First-principles data

monoclinic CdSn5Te6 (space group C2/m, No. 12), neutral cadmium self-interstitial, 36-atom cell, μi = μi(pure element) / GAM (remark: doubtful: it includes the strain energy of another functional's geometry) / E_form: 2.21 eV
chalcopyrite CuInS2 (space group I-42d, No. 122) / DFT-LDA / V/N: 20.3 Å3/atom; vs observed: volume = 21.20 Å³/atom (diffraction)
orthorhombic V5Ir (space group Cmmm, No. 65), (010) facet, film thickness 12.5 Å / r²SCAN / density of states within about 0.2 eV of the Fermi energy: 0.968 states/eV per atom
orthorhombic MgCdZn3Te5 (space group Imm2, No. 44), (100) facet, film thickness 8.8 Å / MS0 / E_vac − E_CBM: 3.43 eV
alpha-PbO2 (space group Pbcn), S substituting for O, 1 in 16 / r²SCAN / energy of substitution: 2.48 eV
Ni4CuSe8 (space group F-43m), (001) surface, 9.9 Å film / GGA-PBEsol / surface energy γ: 0.36 J m⁻²
La4GeAsS2 (space group P2/m), neutral Ge-on-S antisite (site 1 of 2), 32-atom cell / r²SCAN / average outward movement of the atoms coordinating the defect site: 0.000 Å / max. displacement of host atoms: 0.038 Å
orthorhombic GeSi2 (space group Pmna, No. 53), (001) facet, 5.5 Å thick hydrogen-passivated film / HSE / calculated minimum vertical band gap: 2.655 eV
monoclinic ordered InTe0.25S0.75 (space group Pm, No. 6) / GGA-PBEsol (remark: doubtful: the cell and its end members may not have kept one structure) / E_mix (ref. InS and InTe, both Pnnm): 32.33 meV atom⁻¹
TiZn6 (space group R-3m) / GGA-PBEsol / bulk modulus B0: 96 GPa
SrO2 (space group Immm) / r2SCAN+rVV10 / V/N: 15.0 Å3/atom; vs observed: SrO2 (I4/mmm): volume = 13.76 Å³/atom (diffraction)
orthorhombic Ti4Ru3Cu (space group Pmmm, No. 47), tantalum dopant on a titanium site (next to 4 Cu and 4 Ru), 1/16 substitution / r²SCAN / cell parameter a: 3.074 Å / unit-cell parameter b: 4.330 Å / cell length c: 8.679 Å / ⟨dNN⟩ (dopant site, 8-fold coordination): 2.693 Å / relative change in mean atomic volume: 0.478 %
tetragonal Pd2Al (space group I4/mmm, No. 139), (101) facet, film thickness 14.1 Å / r²SCAN / vacuum work function: 4.39 eV
tetragonal NbPt12Al3 (space group P4/mmm, No. 123), neutral aluminum monovacancy (site 1 of 2), 32-atom cell, μi = μi(pure element) / GGA-PBEsol / E_form: 3.83 eV
monoclinic V2MoSe6 (space group C2/m, No. 12), nanosheet, layer number N = 1 / DFT-LDA (remark: doubtful: it includes the strain energy of another functional's geometry) / formation energy from the elements: -0.62 eV per atom
monoclinic In2Al5As6Sb (space group Cm, No. 8), neutral arsenic monovacancy (site 1 of 6), 42-atom cell, μi = μi(pure element) / r²SCAN / E_form: 4.53 eV
trigonal ZrTa2Pt2Se10 (space group P3m1, No. 156), neutral copper in an interstitial position, 45-atom cell, μi = μi(pure element) / HSE06+D3(BJ) (remark: doubtful: it includes the strain energy of another functional's geometry) / E_form: -0.55 eV
rhombohedral KIrS2 (space group R-3m, No. 166), (11-20) facet, film thickness 9.3 Å / MACE-MPA-0 (machine-learned potential) / surface energy γ: 0.73 J m⁻²
hexagonal NaICl2 (space group P6_3/mmc, No. 194), (10-10) facet, film thickness 15.2 Å / MS0 / calculated minimum vertical band gap: 1.931 eV
trigonal BaLaPd2Sb2 (space group P-3m1, No. 164) / optB88-vdW (remark: doubtful) / density of states within about 0.4 eV of the Fermi energy: 0.458 states/eV per atom
orthorhombic Ti2GeO6 (space group C222, No. 21) / DFT-LDA / formation energy from the elements: -2.72 eV per atom
pyrochlore Ca2Sb2O7, neutral oxygen monovacancy (next to 4 Ca), 44-atom cell, μi = μi(pure element) / r²SCAN / E_form: 5.02 eV
tetragonal CsAgBr2Cl (space group I4/mmm, No. 139), neutral bromine antisite on the silver site (4-fold site), 30 atoms per supercell / r²SCAN / average outward movement of the atoms coordinating the defect site: 0.049 Å / max. displacement of host atoms: 0.184 Å
Ag2CrGaO4 (space group C2/m), neutral O vacancy (next to 1 Ag and 3 Ga), 32-atom cell, from the pure elements / HSE (remark: doubtful: it includes the strain energy of another functional's geometry) / E_form: 4.00 eV